[r²SCAN] monoclinic Au2AgBa2 (space group C2/m, #12): stiffness coefficient c44 = 15.1 GPa, stiffness coefficient c55 = 15.8 GPa, stiffness coefficient c66 = 15.5 GPa, stiffness coefficient c15 = -5.7 GPa, stiffness coefficient c25 = -6.1 GPa, stiffness coefficient c35 = -7.5 GPa
[r²SCAN] monoclinic Zn2Pt8V (space group C2/m, #12): number of electrons in occupied 3d states per V atom = 3.7, mean energy of the filled vanadium 3d states measured from the Fermi level = -2.27 eV, number of electrons in occupied 5d states per Pt atom = 9.0, mean energy of the filled platinum 5d states measured from the Fermi level = -3.52 eV, number of electrons in occupied 3d states per Zn atom = 10, mean energy of the filled zinc 3d states measured from the Fermi level = -7.35 eV
[r²SCAN] tetragonal Al2Ru2Mg (space group P4/mbm, #127): reflectance at 450 nm = 37 %, reflectance at 550 nm = 49 %, reflectance at 633 nm = 54 %, reflectance at 650 nm = 54 %
[r²SCAN+rVV10] monoclinic C8H12Br4 (space group P2_1/c, #14): C–H nearest-neighbor distance = 1.09 angstrom, C–Br nearest-neighbor distance = 1.98 angstrom
[r²SCAN] trigonal TiHfAs2 (space group P-3m1, #164): Hf 5d partial density of states at the Fermi level per eV per Hf atom = 0.81, Ti 3d partial density of states at the Fermi level per eV per Ti atom = 1.50, As 4s partial density of states at the Fermi level per eV per As atom = 0.004, As 4p partial density of states at the Fermi level per eV per As atom = 0.058
[r²SCAN] monoclinic Pd3RhGe4 (space group Pm, #6): colour parameter L* = 77, CIELAB a* = -1, color parameter b* = 0.00, C*ab = 1
[r²SCAN] orthorhombic VNb6Ti (space group Cmmm, #65): density of electronic states at εF = 1.15 per eV per atom
[HSE06] monoclinic AsP (space group C2/m, #12): calculated band gap = 0.00 eV; vs observed: P0.5As0.5 (alloy, Cmce): band gap 0.26 eV (absorption edge from polarised infrared reflection)
[r²SCAN+U] tetragonal Cu2Tl3F7 (space group I4/mmm, #139): ΔHf = -1.92 eV atom⁻¹
[r²SCAN] rhombohedral Pt6NiBa2Si (space group R-3m, #166): density of electronic states at εF = 0.39 per eV per atom
[r²SCAN] orthorhombic Cu3Mg2Sc3 (space group Immm, #71): modulus of rigidity = 37.1 GPa, elastic modulus (E) = 95.2 GPa, Poisson ratio = 0.28, crystallographic density Dx = 4.26 g/cm^3, bulk modulus = 72.2 GPa, Ranganathan–Ostoja-Starzewski anisotropy index = 0.46
[r²SCAN] Ag5ScSe4 (space group C2/m): stiffness coefficient c11 = 121 GPa, stiffness coefficient c12 = 48.6 GPa, stiffness coefficient c13 = 58.8 GPa, stiffness coefficient c22 = 83.1 GPa, stiffness coefficient c23 = 43.2 GPa, stiffness coefficient c33 = 86.1 GPa
[r²SCAN+rVV10] hexagonal boron nitride (space group P6_3/mmc, #194): number of electrons in occupied 2p states per B atom = 1.3, centroid of the occupied B 2p PDOS (E_VBM = 0) = -4.64 eV, number of electrons in occupied 2p states per N atom = 4.2, centroid of the occupied N 2p PDOS (E_VBM = 0) = -4.61 eV
[r²SCAN] tetragonal RuCaPF (space group P4/nmm, #129): electric field gradient (EFG) Vzz at calcium nuclei = -0.12 ×10²¹ V/m², ηQ(Ca) = 0.00, absolute value of eQV_zz/h at the calcium nucleus = 0.117 MHz, highest-frequency Ca NQR line = 0.025 MHz, electric field gradient (EFG) Vzz at ruthenium nuclei = 6.31 ×10²¹ V/m², ηQ(Ru) = 0.00
[r²SCAN+rVV10] rhombohedral BiPtTi (space group R-3m, #166): Ti–Pt nearest-neighbor distance = 2.45 angstrom, Pt–Bi nearest-neighbor distance = 2.85 angstrom
[r²SCAN] tetragonal In2Pd9Ni (space group P4/mmm, #123): Ni–Pd nearest-neighbor distance = 2.69 angstrom, NN Pd–Pd separation = 2.69 angstrom, Pd–In nearest-neighbor distance = 2.81 angstrom